CeZrF7 (P21): calculated and measured properties

Volume. Calculations give 16.65 Å³/atom with r2SCAN+rVV10 and 17.13 Å³/atom with r2SCAN+U. Measurements give 16.54 Å³/atom (diffraction).